First-principles data

| formula | symmetry | case | theory | remark | result | expt. |
|---|---|---|---|---|---|---|
| Au2InSb | R-3m | - | PET-OMAD-S (machine-learned potential) | - | average volume per atom 22.1 Å³ per atom | - |
| Al3InP3Sb | Pmm2 | biaxially strained by -3% in the (001) plane | PET-OMAD-S (machine-learned potential) | - | E_strained − E_unstrained 12.90 meV atom⁻¹; mean in-plane stress σ∥ (positive = tensile) -3.000 GPa | - |
| Zn2Ni2Ge | P-3m1 | - | r²SCAN-L | - | average volume per atom 13.7 Å³ per atom | - |
| ordered Zn0.5Hg0.5S | Pmn2_1 | - | AM05 | - | theoretical E_gap 0.82 eV | - |
| CuCo3Ta2 | R-3m | shear strain of +6.75% between the [0001] and [1-100] directions | PBEsol | without LO-TO splitting | highest-frequency Γ mode without LO–TO splitting 415 cm^-1 | - |
| N | Immm | at p = 6 GPa | PBEsol on HSE06 bands + spin-orbit coupling | - | direction-averaged μe at 300 K 77.09 cm² V⁻¹ s⁻¹ | - |
| cubic perovskite TaRbO3 | - | cell parameters taken from KTaO3 | HSE06 | - | nearest-neighbor distance averaged over all atoms 2.159 angstrom; mean bond length between the Rb site and its 12 nearest neighbours 2.820 angstrom | - |
| Ga2Al3N5 | R3m | - | r2SCAN | - | theoretical lowest direct bandgap 3.386 eV | Al0.6Ga0.4N (alloy, wurtzite, P63mc): band gap = 4.72 eV (film, 295 K, optical transmission) |
| Nb2Ba2O7 | C2/m | at p = 12 GPa | BEEF-vdW | - | theoretical E_gap 3.27 eV | - |
| Ca2O5I | C2 | - | r²SCAN+D3(BJ)-ATM | - | DOS near EF (about ±0.2 eV) 0.365 states/eV per atom | - |
| monoclinic Y2O3 | C2/m | - | PET-MAD-S 1.6+D3(BJ) (machine-learned potential) | - | average volume per atom 13.6 Å³ per atom | Y2O3 (Ia-3): volume = 15.07 Å³/atom (298 K, diffraction) |
| SnRhMnTi | F-43m | - | PBEsol | - | compression modulus 204 GPa | - |